At the GGA-PBEsol level, HfN (hafnium nitride) (space group P6<sub>3</sub>mc) shows a cell volume per atom of 14 Å3/atom. Measurements on HfN (Fm-3m) find a volume of 11.53 Å³/atom (diffraction).
At the PET-OMAD-S (machine-learned potential) level, Al1 As2 Ga2 P1 (space group Imm2) shows a cell volume per atom of 22 Å3/atom.
According to MACE-MPA-0 (machine-learned potential), Na6BiSbO8 (space group P2) has a cell volume per atom of 13 Å3/atom.
According to DFT-LDA, Ag1 Cs6 Cu1 O2 (space group P-6m2) has a cell volume per atom of 35 Å3/atom.
At the GGA-PBE level, Bi1 O6 Sc3 (space group R3) shows a cell volume per atom of 13 Å3/atom.
At the GGA-PBE level, Pd (space group Fm-3m) shows a cell volume per atom of 15 Å3/atom. Experiment gives it a volume of 14.71 Å³/atom (diffraction).
According to PBE+D3(BJ), ScVTe10 (space group Amm2) has a cell volume per atom of 31 Å3/atom.
According to GGA-PBEsol, KMgAs (space group P63mc) has a cell volume per atom of 32 Å3/atom.
At the r2SCAN meta-GGA level, C5 Hf1 Nb2 Ta2 (space group Cm) shows a cell volume per atom of 11 Å3/atom.
At the MACE-MPA-0 (machine-learned potential) level, CsSnBr<sub>3</sub> (cesium tin bromide) (space group R-3m) shows a cell volume per atom of 41 Å3/atom.
According to r2SCAN meta-GGA, LaSc2GaO6 (space group R3) has a cell volume per atom of 12 Å3/atom.
According to SevenNet-0 (machine-learned potential), M'-yttrium tantalate (space group P2/c) has a cell volume per atom of 13 Å3/atom. Measurements on YTaO4 (P2/c) find a volume of 12.21 Å³/atom (diffraction).
At the PET-OMat-S (machine-learned potential) level, CoGa2 (space group P4/mmm) shows a cell volume per atom of 15 Å3/atom.
According to GGA-PBE, Ca6 Ge2 O1 S1 (space group Fm-3m) has a cell volume per atom of 25 Å3/atom.
At the PET-MAD-S 1.6 (machine-learned potential) level, Cr2 Mo1 O9 (space group Cmmm) shows a cell volume per atom of 13 Å3/atom.
At the GGA-PBEsol level, ordered Co<sub>3</sub>NiSi<sub>0.5</sub>Ge<sub>1.5</sub> (space group Pm) shows a cell volume per atom of 11 Å3/atom.
According to PET-MAD-S 1.6 (machine-learned potential), Hg3 S1 Te2 (space group P3m1) has a cell volume per atom of 32 Å3/atom.
According to MACE-MPA-0 (machine-learned potential), C1 K6 Te1 (space group C2/m) has a cell volume per atom of 50 Å3/atom.
At the r2SCAN meta-GGA level, Cu3 Ni2 (space group C2/m) shows a cell volume per atom of 11 Å3/atom.
At the SevenNet-0 (machine-learned potential) level, ordered Hf<sub>0.25</sub>Zr<sub>0.75</sub>O<sub>2</sub> (space group P-42m) shows a cell volume per atom of 12 Å3/atom.
At the PBE+D3(BJ) level, ordered In<sub>0.5</sub>Ga<sub>0.5</sub>S<sub>0.75</sub>Te<sub>0.25</sub> (space group Cm) shows a cell volume per atom of 27 Å3/atom.
At the SevenNet-l3i5 (machine-learned potential) level, As2 S3 Y4 (space group P-6m2) shows a cell volume per atom of 26 Å3/atom.
According to PET-MAD-S 1.6 (machine-learned potential), Fe1 Ir3 (space group Pm-3m) has a cell volume per atom of 13 Å3/atom.
According to GGA-PBEsol, Cd1 Hg2 Te3 (space group Imm2) has a cell volume per atom of 34 Å3/atom.